When RuO2 (P42/mnm) is measured, a = 4.492, c = 3.107 Å (rutile, Guinier X-ray diffraction). Calculations on RuO2 (P42/mnm) with vdW-DF-cx yield a lattice constant a of 4.476 Å and a lattice constant c of 3.106 Å.
Experimentally, ThN (Fm-3m) has a = 5.16 Å. With revPBE, we obtain for NaCl-type ThN a lattice constant a of 5.191 Å.
Experimentally, TaRh3 (Pm-3m) has a = 3.86 Å (L1_2). With r²SCAN+rVV10, we obtain for L12 TaRh3 (Pm-3m) a lattice constant a of 3.852 Å.
Calculations on Heusler Pd2HfGa with DFT (r2SCAN) yield a lattice constant a of 6.370 Å.